{"compound": "PbMgSSe", "space_group": "R3m", "method": "HSE06@PBE", "remark": "doubtful: the step to a band edge, which was taken from another method's bands, may not hold here", "calculated band gap [eV]": 2.37}
{"compound": "Sn2S3Se", "system": "2D form", "method": "DFT (LDA)", "calculated band gap [eV]": 0.99}
{"compound": "Hg2PbSe2Te", "space_group": "Immm", "method": "DFT-PBE", "calculated band gap [eV]": 0.00}
{"compound": "Y3GaN4", "space_group": "R-3m", "method": "hybrid DFT (HSE06)", "calculated band gap [eV]": 1.69}
{"compound": "Ni3AgCu2Sn2", "space_group": "Cmmm", "system": "(100)-plane biaxial strain: +0.8%", "method": "DFT (r2SCAN)", "calculated band gap [eV]": 0.00}
{"compound": "WMoSe3Te", "system": "2D form", "method": "hybrid DFT (HSE06)", "calculated band gap [eV]": 1.85}
{"compound": "SnCdSSe", "system": "sheet, -0.8% biaxial strain in its plane", "method": "hybrid DFT (HSE06)", "calculated band gap [eV]": 0.88}
{"compound": "InScN2", "space_group": "P3m1", "system": "ordered, space group P3m1, 50% unlike pairs", "method": "DFT (r2SCAN)", "calculated band gap [eV]": 1.79}
{"compound": "WMoS2Se2", "space_group": "P-6m2", "system": "(0001)-plane biaxial strain: -1.5%", "method": "LDA (VWN)", "calculated band gap [eV]": 0.75, "expt.": "WMoS2Se2 (alloy, P63/mmc): optical gap 1.74 eV (nanostructure, UV-Vis absorbance)"}
{"compound": "barium orthostannate", "space_group": "I4/mmm", "method": "HSE06@PBE", "calculated band gap [eV]": 3.97}
{"compound": "Sc4AlN5", "space_group": "R-3m", "system": "(0001)-plane biaxial strain: -3.6%", "method": "DFT-PBEsol", "calculated band gap [eV]": 0.00}
{"compound": "WMo3Te8", "space_group": "Imm2", "system": "-0.8% biaxial strain in the (010) plane", "method": "rVV10", "calculated band gap [eV]": 0.74}